Simulation summary

1. rock salt yttrium monoselenide: r²SCAN B_0 85 GPa; vs measured: bulk modulus = 82 GPa
2. rock-salt ZnO in Fm-3m: PET-OMAD-S (machine-learned potential) volume 10 Å³ per atom; vs measured: ZnO (P63mc): volume = 11.90 Å³/atom (298 K, diffraction)
3. SnHfS2Se2 in P3m1, using the SnPtS2Se2 cell parameters: HSE06@PBE calculated band gap 1.0 eV
4. Rb2MoCl6 in Fm-3m: r²SCAN density of states at the Fermi level 0.829 states/eV per atom, near-E_F spin polarization 100 %, maximum local spin moment 1.410 Bohr magnetons